First-principles data

With HSE06, we obtain for Ge1 Mg1 O3 (No. 12) a calculated band gap of 4.5 eV. Experimentally, Ge1 Mg1 O3 (Pbca) has an optical gap of 5.68 eV (polycrystal, 295 K, diffuse reflectance). Calculations on SiGe (Imm2) with r²SCAN yield a volume of 23 Å³/atom. Calculations on an atomically thin sheet of As1 Bi1 Se1 Te2 (No. 160) (3-layer) with PBE+D3(BJ) yield a cleavage energy of 0.5 J/m2. With PBE, we obtain for Bi substituting for Sb in Ti3Sb (Pm-3n) (1 in 8) a lattice constant a of 5.231 Å, a mean distance from the doped site to its 12 nearest neighbours of 2.980 Å and a change in volume per atom of 0.707 %. Calculations on a neutral S vacancy (next to 2 Nb and 1 W) in a sheet of NbWS4 (36-atom cell) with PBEsol yield a height between the outermost atoms of 3.212 Å, a mean outward shift of the defect site's first shell of neighbours of 0.000 Å and a largest shift of a host atom of 0.091 Å. Calculations on an atomically thin sheet of O1 Sn1 (No. 31) (2-layer) with rev-vdW-DF2 (remark: doubtful) yield a hole mass (harmonic mean over directions) of 3.304 m_e. With r²SCAN, we obtain for a slab cut parallel to the (100) plane of O2 W1 (roughly 10 Å in thickness, outermost O sites occupied by S) a work function of 4.8 eV. Calculations on ordered Sc0.25Al0.75N (No. 221) with r²SCAN yield a calculated band gap of 2.6 eV. Calculations on the (11-20) face of Fe1 Pd1 (No. 166) (film 4.0 angstroms in thickness) with PBE yield a work function of 4.3 eV. Calculations on Co3Ni2Cu3Al8 (Pmm2) with MACE-MPA-0 (machine-learned potential) yield a bulk modulus of 161 GPa. Calculations on the (10-10) face of Mn1 Sb1 (No. 194) (film 13.8 angstroms in thickness) with vdW-DF2 yield a work function of 4.6 eV. With SevenNet-0 (machine-learned potential), we obtain for the (110) face of Al1 O4 Ta1 (No. 12) (film 7.2 angstroms in thickness) a surface energy of 0.7 J/m2.